First-principles data

crystal & space group & system & method & remark & result & observed \\
\hline
Si$_6$CGe$_5$ & P3m1, trigonal & biaxial ε$_∥$ = +3%, (0001) plane & PBE & - & D(E) averaged from about 0.4 eV below to about 0.4 eV above E$_F$ 0.083 states/eV per atom & - \\
Mo6C5 & C2/m & -0.8% biaxial strain in the (001) plane & PW91 & - & D(E) averaged from about 0.4 eV below to about 0.4 eV above E$_F$ 0.603 states/eV per atom & - \\
Al$_8$Pd$_4$Th & I4/mmm, tetragonal & lattice parameters set to ThCu$_4$Al$_8$ values & r2SCAN & - & D(E) averaged from about 0.4 eV below to about 0.4 eV above E$_F$ 0.303 states/eV per atom; Voigt–Reuss–Hill shear modulus 90.10 GPa; E$_{Hill}$ 231.1 GPa; elastic constant C$_{11}$ 313.5 GPa; elastic constant C$_{12}$ 96.62 GPa; elastic constant C$_{13}$ 102.3 GPa & - \\
Sn$_4$S$_3$Se$_4$Te & P3m1, trigonal & - & r2SCAN & - & D(E) averaged from about 0.4 eV below to about 0.4 eV above E$_F$ 0.331 states/eV per atom & - \\
Sn$_3$TiS$_4$Te$_4$ & C2/m, monoclinic & strained +3.6% in shear between [100] and [010] & r2SCAN & - & D(E) averaged from about 0.4 eV below to about 0.4 eV above E$_F$ 0.344 states/eV per atom; strain energy 2.715 meV atom⁻¹; shear component of the stress tensor 0.862 GPa & - \\
La$_5$Sb$_3$ & P6$_3$/mcm, hexagonal & - & LDA & doubtful & D(E) averaged from about 0.4 eV below to about 0.4 eV above E$_F$ 1.021 states/eV per atom & - \\
ZrNbF6 & I4/mmm & - & PBEsol & doubtful & D(E) averaged from about 0.4 eV below to about 0.4 eV above E$_F$ 0.787 states/eV per atom & - \\
Ni$_4$Pt$_4$CoFe$_3$ & Pmm2, orthorhombic & uniaxially strained by +2% along [100] & TPSS & - & D(E) averaged from about 0.4 eV below to about 0.4 eV above E$_F$ 0.866 states/eV per atom; spin polarization near the Fermi level -52.68 %; maximum site-projected spin moment 3.125 μB & - \\
NbW3S8 & P-6m2 & +2% uniaxial strain along [0001] & LDA (VWN) & - & D(E) averaged from about 0.4 eV below to about 0.4 eV above E$_F$ 0.189 states/eV per atom & - \\
Ga$_3$B$_3$N$_5$P & P3m1, trigonal & - & r2SCAN+rVV10 & - & D(E) averaged from about 0.4 eV below to about 0.4 eV above E$_F$ 0.114 states/eV per atom & - \\
W3C & Pnma & -0.8% biaxial strain in the (010) plane & PBEsol & - & D(E) averaged from about 0.4 eV below to about 0.4 eV above E$_F$ 0.434 states/eV per atom; strain energy 3.310 meV atom⁻¹; mean in-plane stress σ$_∥$ (positive = tensile) -5.052 GPa & - \\
KCoF3 & P4/mmm & +0.8% uniaxial strain along [110] & PBEsol & doubtful & D(E) averaged from about 0.4 eV below to about 0.4 eV above E$_F$ 0.660 states/eV per atom & - \\
Re$_2$W$_2$SSe$_7$ & P3m1, trigonal & - & LDA & doubtful & D(E) averaged from about 0.4 eV below to about 0.4 eV above E$_F$ 0.406 states/eV per atom & - \\
ThCr2Si2-type Co$_2$LaP$_2$ & - & FM ordering & AM05 & - & D(E) averaged from about 0.4 eV below to about 0.4 eV above E$_F$ 0.793 states/eV per atom; spin polarization near the Fermi level 12.95 %; maximum site-projected spin moment 0.325 μB & Co2LaP2 (tetragonal ThCr2Si2-type, I4/mmm): ordered moment 0.44 μB (for Co, neutron powder diffraction) \\
PtTiSe$_2$Te$_2$ & P3m1, trigonal & under biaxial strain of +1.5% in the (0001) plane, other dimensions fixed & PBE+D3(BJ) & doubtful: the average over energy may be far from the value at the Fermi level itself, and can even change the other way & D(E) averaged from about 0.4 eV below to about 0.4 eV above E$_F$ 0.415 states/eV per atom & - \\
Mo$_5$HfN$_6$ & P$\bar{6}$m2, hexagonal & - & LDA (VWN) & - & D(E) averaged from about 0.4 eV below to about 0.4 eV above E$_F$ 0.619 states/eV per atom & - \\
Mo$_2$W$_2$SeTe$_7$ & Pm, monoclinic & biaxial ε$_∥$ = +1%, (001) plane & optB88-vdW & - & D(E) averaged from about 0.4 eV below to about 0.4 eV above E$_F$ 0.352 states/eV per atom & - \\
Au$_2$In$_5$Sb$_7$ & R3m, rhombohedral & lattice parameters set to In$_5$Ga$_2$Sb$_7$ values & PBEsol & - & D(E) averaged from about 0.4 eV below to about 0.4 eV above E$_F$ 0.316 states/eV per atom & - \\
TiCo6Ge6 & P6/mmm & +1% biaxial strain in the (11-20) plane & LDA & - & D(E) averaged from about 0.4 eV below to about 0.4 eV above E$_F$ 0.842 states/eV per atom & - \\
Mo$_3$WSTe$_7$ & Pm, monoclinic & - & optB88-vdW & - & D(E) averaged from about 0.4 eV below to about 0.4 eV above E$_F$ 0.337 states/eV per atom & - \\
V$_2$MnCrO$_8$ & C2/m, monoclinic & - & LDA & - & D(E) averaged from about 0.4 eV below to about 0.4 eV above E$_F$ 0.345 states/eV per atom; spin polarization near the Fermi level 35.48 %; maximum site-projected spin moment 3.346 μB & - \\
Ga$_4$AgAu & Pmn2$_1$, orthorhombic & biaxial ε$_∥$ = +1.6%, (010) plane & r2SCAN & - & D(E) averaged from about 0.4 eV below to about 0.4 eV above E$_F$ 0.312 states/eV per atom & - \\
MnP-type PdGe & Pnma, orthorhombic & - & PBEsol & - & D(E) averaged from about 0.4 eV below to about 0.4 eV above E$_F$ 0.287 states/eV per atom & - \\
V$_3$TiO$_8$ & P2/m, monoclinic & biaxial ε$_∥$ = +1%, (001) plane & r2SCAN & - & D(E) averaged from about 0.4 eV below to about 0.4 eV above E$_F$ 0.416 states/eV per atom; spin polarization near the Fermi level 99.76 %; maximum site-projected spin moment 1.308 μB; strain energy 1.959 meV atom⁻¹; mean in-plane stress σ$_∥$ (positive = tensile) 3.324 GPa & - \\
Ge3Ta5C5Sn3 & P3m1 & at 4 GPa & LDA & - & D(E) averaged from about 0.4 eV below to about 0.4 eV above E$_F$ 0.535 states/eV per atom & - \\
Co$_3$FeS$_8$ & R$\bar{3}$, rhombohedral & - & LDA & - & D(E) averaged from about 0.4 eV below to about 0.4 eV above E$_F$ 0.557 states/eV per atom; spin polarization near the Fermi level 30.21 %; maximum site-projected spin moment 0.698 μB & - \\
Mo$_2$W$_2$GeSi$_7$ & P4mm, tetragonal & - & rev-vdW-DF2 & - & D(E) averaged from about 0.4 eV below to about 0.4 eV above E$_F$ 0.144 states/eV per atom & - \\
Cu$_3$PS$_4$ & Pmc2$_1$, orthorhombic & - & PBE & - & D(E) averaged from about 0.4 eV below to about 0.4 eV above E$_F$ 0.469 states/eV per atom & - \\
Ti3VO8 & Cmmm & +2.4% biaxial strain in the (001) plane & PBE & doubtful & D(E) averaged from about 0.4 eV below to about 0.4 eV above E$_F$ 0.287 states/eV per atom; spin polarization near the Fermi level 87.56 % & - \\
Bi$_3$La$_5$ & P6$_3$/mcm, hexagonal & - & revPBE & doubtful & D(E) averaged from about 0.4 eV below to about 0.4 eV above E$_F$ 1.084 states/eV per atom & - \\
TiZr2Al & R-3m & - & r2SCAN & - & D(E) averaged from about 0.4 eV below to about 0.4 eV above E$_F$ 0.647 states/eV per atom; maximum site-projected spin moment 1.516 μB & - \\
Co$_3$Pt$_2$PdO$_6$ & C2/m, monoclinic & under 16 GPa pressure & WC & - & D(E) averaged from about 0.4 eV below to about 0.4 eV above E$_F$ 0.245 states/eV per atom & - \\